Simulation summary

According to r²SCAN, Ca4RuO6 (R-3c) has an incompressibility of 119 GPa.

At the r²SCAN level, AuO4V (C2/c) shows an incompressibility of 30 GPa.

According to r²SCAN, ordered Cd0.25Zn0.75InGeN3 (P1) has an incompressibility of 161 GPa.

According to r²SCAN, B2Be2O5 (Fdd2) has an incompressibility of 138 GPa.

According to r2SCAN+rVV10, CsO2Sc (P6_3/mmc) has an incompressibility of 107 GPa.

According to r²SCAN, iridium (Fm-3m) has an incompressibility of 363 GPa. Experimentally, Ir (fcc, Fm-3m) has a bulk modulus of 341 GPa (powder, 300 K, XRD in diamond-anvil cell).

According to r2SCAN+rVV10, Tl2ReTc3O16 (P-1) has an incompressibility of 20 GPa.

At the r²SCAN level, hafnium germanate (P2_1/c) shows an incompressibility of 168 GPa. Experiment gives HfGeO4 (I41/a) a bulk modulus of 242 GPa (high-pressure angle-dispersive powder X-ray diffraction).